DFT results

Ru substituting for In (next to 1 As and 3 P) in In3P2As (space group P3m1) (1 in 12) was studied in DFT (PBE), where its lattice constant a equals 4.240 Å, its lattice constant c equals 10.30 Å, its mean distance from the doped site to its 4 nearest neighbours equals 2.314 Å and its change in volume per atom equals -2.882 %.
Within r2SCAN meta-GGA, L10 PdHg is found to have a lattice constant a of 3.070 Å and a lattice constant c of 3.748 Å. When it is measured, a = 3.021, c = 3.707 Å (diffraction).